First-principles data

compound, space group, case, theory, remark, result, experiment
tin monosulfide, No. 186, -, RPA@r2SCAN, doubtful: it includes the strain energy of another functional's geometry, E_f -0.31 eV atom⁻¹, "SnS (Pnma): formation enthalpy = -23 kcal/mol, or -0.499 eV/atom"
AlAgF6, R-3, -3% uniaxial strain along [0001], PBEsol, -, "strain-induced change in total energy 2.273 meV/atom; uniaxial stress (+ tensile, − compressive) -1.736 GPa", -
Mg₄Cd₂STe₅, No. 156, -, HSE06, -, calculated minimum direct band gap 0.917 eV, -
YScSe, P4/nmm, -1.6% biaxial strain in the (001) plane, MACE-MPA-0 (machine-learned potential), -, volume 21.6 Å³/atom, -
Cd₄CuO₅, No. 87, -, MACE-MPA-0 (machine-learned potential), -, volume 12.9 Å³/atom, -
In₅Ga₃P₈, No. 12, -, LDA, doubtful, electronic density of states near the Fermi level (within about 0.4 eV) 0.463 states/eV per atom, -
Pb3ZnSTe3, R3m, -, HSE06, doubtful: it includes the strain energy of another functional's geometry, E_f -0.36 eV atom⁻¹, -
Mn₂CoNi, No. 65, -, OFR2, -, electronic density of states near the Fermi level (within about 0.2 eV) 1.179 states/eV per atom; mean Fermi speed 2.883 10⁵ m/s; spin polarisation near the Fermi level 43.90 %; maximum site-projected spin moment 1.378 Bohr magnetons, -
Ag₈Si, No. 139, -, PBEsol, -, E_f 0.05 eV atom⁻¹, -
Fe₆GaCd, No. 123, lattice fixed to that of Fe₆GaIn, r²SCAN, -, net magnetization 1.93 μB per atom, -
C14H10N4Se4, P-1, -, HSE06+D3(BJ), -, calculated E_gap 0.00 eV, -
ZnSnHg₄S₂Se₄, No. 8, -, r²SCAN, -, volume 27.6 Å³/atom, -
Y₂RuPt₃Si₄, No. 115, -, PBEsol+DMFT, -, largest screened d-shell local moment in the paramagnetic phase 0.033 Bohr magnetons; largest instantaneous d-shell magnetic moment 1.428 Bohr magnetons; quasiparticle mass renormalisation 1.020, -
CaPbY₄O₈, No. 216, -, r²SCAN, -, reciprocal of the direction-averaged inverse hole effective mass 2.020 m0; Voigt–Reuss–Hill shear modulus 39.19 GPa; isotropic Young's modulus in the Voigt–Reuss–Hill (VRH) scheme 105.9 GPa; second-order elastic constant C11 162.6 GPa; second-order elastic constant C12 97.09 GPa, -
barium hexafluoroiridate(IV), No. 166, uniaxial strain ∥ [112̄0]: +3%, r²SCAN, -, net magnetization 0.12 μB per atom, -
Ag₃TeO₃F₃, No. 146, lattice fixed to that of Ag₃SeO₃F₃, TASK, -, calculated minimum direct band gap 1.032 eV, -
Ag₅FI₄, No. 139, -, GFN1-xTB (tight binding), -, second-order elastic constant C11 61.63 GPa; second-order elastic constant C12 45.29 GPa; second-order elastic constant C13 32.22 GPa; second-order elastic constant C33 81.79 GPa; second-order elastic constant C44 -2.55 GPa, -
Re₂CrMn₃, No. 166, -, LDA, -, electronic density of states near the Fermi level (within about 0.2 eV) 0.740 states/eV per atom, -
ZrMnIr, Imma, +0.75% biaxial strain in the (001) plane, PBEsol, -, electronic density of states near the Fermi level (within about 0.2 eV) 0.993 states/eV per atom; maximum site-projected spin moment 2.209 Bohr magnetons; strain-induced change in total energy 1.724 meV/atom; ⟨σ∥⟩ (tension positive) 2.457 GPa, -
MnBeZn₂S₄, No. 121, -, PBEsol, -, volume 18.2 Å³/atom, -
CsIO3, R3m, -0.8% biaxial strain in the (0001) plane, PBEsol, doubtful: two programs disagree under PBEsol, calculated E_gap 2.27 eV, unstrained CsIO3 (R3m): band gap = 4.2 eV (powder)
Fe3Sn, P63/mmc, +0.5% uniaxial strain along [1-100], r²SCAN, -, net magnetization 1.89 μB per atom, "Fe3Sn (P63/mmc): net moment = 1.7 μB/atom (at 2 K, by SQUID magnetometry, on a single crystal)"
Mg₂Pt₉Ru, No. 123, -, PET-OMat-S (machine-learned potential), -, second-order elastic constant C44 96.51 GPa; VRH Poisson's ratio 0.323; vL (polycrystal) 4.195 km/s; transverse wave speed cT in a polycrystalline solid 2.143 km/s; elastic-constant Debye temperature TD 287.4 K, -
LiHgPS₄, No. 82, -, AM05, -, E_f -0.47 eV atom⁻¹, -